At the hybrid DFT (HSE06) level, PaMoO5 (C2/c) shows a computed smallest direct band-gap energy E_g,dir of 1.15 eV, a bandgap calculated with spin–orbit coupling (SOC) of 1.10 eV, a ρ of 6.98 g/cm^3 and an E_hull (compound itself excluded from the hull) of 75 meV/atom. At the r²SCANh level, ScRbO2 (P63/mmc) shows a mean atomic volume of 14.5 Å³/atom. In the lab, it shows a volume of 14.63 Å³/atom (diffraction). According to r²SCAN+DMFT at 600 K with no U on the anions, α-NiMoO4 (C2/m) has a threshold energy hν for an absorption coefficient of 5 per μm (insulator, DMFT) of 3.1 eV, a solar-weighted absorptance of the 200-nm-thick insulator film from dynamical mean-field theory of 4 %, an α_DMFT(λ = 633 nm) of 0.0 per μm, a reflectivity at 633 nm (DMFT) of 17 % and a paramagnetic band gap in the DMFT optical calculation of 3.0 eV. Experimentally, NiMoO4 (C2/m) has a band gap of 2.2 eV. At the DFT (r2SCAN) level, Au3Ag2Mg (Cmmm) shows a G-modulus of 29 GPa and a Young's modulus E of 79 GPa. According to hybrid DFT (HSE06), Ga2Zn3CdAg2S8 (P1) has a computed band gap of 2.71 eV. According to DFT (r2SCAN), BaCu4As2 (R-3m) has a mean atomic volume of 17.9 Å³/atom. Measurements on BaCu4As2 (R-3m) find a volume of 18.09 Å³/atom (diffraction). At the DFT (r2SCAN) level, AuAgK2 (Amm2) shows a ρ of 4.73 g/cm^3, an E_hull (compound itself excluded from the hull) of 43 meV/atom, an atomisation energy per atom of 2.14 eV/atom and a N(E_F) of 0.11 per eV per atom. At the DFT (r2SCAN) level, Fe6TcSi (Cmmm) shows a computed band gap of 0.00 eV. At the DFT (r2SCAN) level, the (211) surface of Ta2Sr2O7 (Fd-3m) shows an E_surf of 1.18 J/m2. According to DFT (r2SCAN), the (111) surface of W4Nb (C2/m) has a workfunction of 4.69 eV. At the rev-vdW-DF2 level, CdSbAs (R3m) shows a ΔE_f of 0.10 eV/atom. At the DFT (r2SCAN) level, In2AgSc (P4/mmm) shows a ρ of 7.56 g/cm^3, an E_hull (compound itself excluded from the hull) of 29 meV/atom, an atomisation energy per atom of 3.28 eV/atom and a N(E_F) of 0.56 per eV per atom. At the r²SCAN+rVV10 level, zinc-blende CdS (F-43m) (temperature: 300) shows a r2SCAN BTE lattice thermal conductivity along c at 300 K of 12.69 W/(m K). In experiments on CdS (P63mc), the thermal conductivity is 20 W/(m K) (along c, 300 K). According to the Boltzmann equation for a metal (on r²SCAN's electron-phonon coupling, with PBEsol's spin-orbit correction), SnPdSe2 (Pmn21) has an electronic mean free path ℓ at T = 300 K from r²SCAN, with any spin–orbit coupling correction included of 8.9 nm, an intrinsic (phonon-limited) resistivity ρ_e-ph at T = 300 K (r²SCAN plus SOC correction, if any) of 47.11 μΩ·cm, a ρ(300 K) for 8 nm × 8 nm wire (r2SCAN, SOC-corrected where applicable) of 37.3 μΩ·cm, a τ_Drude(300 K) of 19.55 fs, a ratio of worst-direction to best-direction resistivity in r2SCAN, after any SOC correction of 6.08 and a lowest principal value of ρ_e-ph at 300 K from r2SCAN with any correction for spin-orbit interaction of 24.83 μΩ·cm. According to DFT (r2SCAN), Pd5AgTe (P4/mmm) has a mean atomic volume of 17.2 Å³/atom. At the HSE06, intrinsic part, bands filled at 300 K level, Y2CaTe3 (P-3m1) shows a spin Hall conductivity (HSE06) of -21 ħ/e S/cm and an unconventional spin Hall conductivity (HSE06, spin polarisation along the spin flow) of 42 ħ/e S/cm. According to AMSET without the carriers' screening of phonons (r²SCAN's bands fitted to HSE06's, with spin-orbit coupling), Ga2Cu2TeSe3 (C2) has a POP share of the total hole scattering rate at 600 K (pure crystal) of 95 %, a p-type power factor anisotropy at 600 K (AMSET, best-axis peak over worst-axis value at the same doping) of 1.1, a p-type PF_max (AMSET, best axis, 600 K) of 24.4 μW/(cm K²), an AMSET electrical conductivity at 600 K for a hole concentration of 10¹⁹ cm⁻³ of 48 S/cm and a μ_p from AMSET at 600 K and 10¹⁹ holes/cm³ of 30 cm²/Vs. At the r²SCAN's bands with HSE06's correction to the gap (with spin-orbit coupling) level, SnRb (I41/acd) (temperature: 600, carriers: holes, doping: 19) shows a bandgap calculated with spin–orbit coupling (SOC) of 1.23 eV. According to a learned potential, harmonic, on a structure that the potential relaxed and DFT didn't, Al2Hf (P63/mmc) has a wavenumber of the lowest-lying q = 0 optical phonon computed with an ML potential (negative for an unstable mode) of 95 cm^-1, a MLIP highest zone-center phonon frequency without the non-analytical correction of 492 cm^-1, a lowest vibrational wavenumber among modes that double the unit cell (machine-learned force field, negative when imaginary) of 62 cm^-1, a largest imaginary phonon frequency from a machine-learning potential (given as negative, 0 if none) of 0 cm^-1, a highest phonon wavenumber calculated with a machine-learning force field of 492 cm^-1 and a first moment of the normalised phonon DOS from a machine-learned potential of 225 cm^-1. According to DFT (r2SCAN), the (21-30) surface of B8 BeSe (remark: perhaps lowered by a distortion) has an E_surf of 0.16 J/m2. At the DFT (r2SCAN) level, KPaO3 (Pm-3m) shows a mean atomic volume of 16.5 Å³/atom. At the vdW-DF3-opt2 level, Sc2GeTe4 (C2/m) shows a magnetization M of 0.00 μ_B/atom. According to r²SCAN+rVV10, Ga4Sb3As (I-42m) has a compression modulus of 60 GPa. According to r²SCAN+rVV10, the (100) surface of SnZnCu2Te2Se2 (C2) has an E_surf of 0.45 J/m2.